Formula; Space group; measured; Method; Remark; Result
CsGdCdSe3; Cmcm; -; revPBE+D3; in its own antiferromagnetic order; net spin moment 0.0 Bohr magnetons per atom
beta-cadmium diphosphide; P43212; refractive index = 3.281 (single crystal, at 632.8 nm, along c, 293 K); HSE06+D3; of the electrons alone, at long wavelengths; "refractive index n 2.86; birefringence Δn 0.0880"